Calculated properties

HISS gives Pd3Ti4W (space group P4/mmm) a volume of 15.6 Å^3/atom.

WC predicts that GeHfSi3W (space group P4mm) has a volume of 15.0 Å^3/atom.

optPBE-vdW predicts that AlIn3N2PSb (space group Cm) has a volume of 21.6 Å^3/atom.

r²SCAN+SOC gives Ti3NiPd2Ge3 (space group Amm2) (+3% uniaxial strain along [100]) a volume of 15.1 Å^3/atom.

WC predicts that Ir2TiGa (space group Fm-3m) has a volume of 14.3 Å^3/atom.

SCAN gives MoPt2W (space group P4/mmm) a volume of 14.7 Å^3/atom.

r²SCAN predicts that Au2CaS3SnTe (space group Cm) has a volume of 26.9 Å^3/atom.

r²SCAN gives MnVZn (space group I4mm) a volume of 12.4 Å^3/atom.

HSE predicts that PdAuSn4 (space group P4/mmm) has a volume of 24.0 Å^3/atom.

GGA-PBEsol gives GeSi3Y4 (space group Cm) a volume of 21.3 Å^3/atom.

GGA-PBEsol gives NbNi4V3 (space group I4/mmm) a volume of 12.0 Å^3/atom.

DFT-LDA predicts that BN (space group F-43m) has a volume of 5.7 Å^3/atom. In the lab, BN (F-43m) shows a volume of 5.91 Å³/atom (diffraction).

mBEEF predicts that KNaAl2Si2 (space group P4mm) has a volume of 23.3 Å^3/atom.

r²SCAN+SOC predicts that AlMo3Zr2 (space group R-3m) has a volume of 17.9 Å^3/atom.

r²SCAN+rVV10 predicts that SrSnC (space group P4/nmm) has a volume of 22.9 Å^3/atom.

GGA-PBEsol gives ZnGa2GeN4 (space group I-42m) a volume of 11.3 Å^3/atom.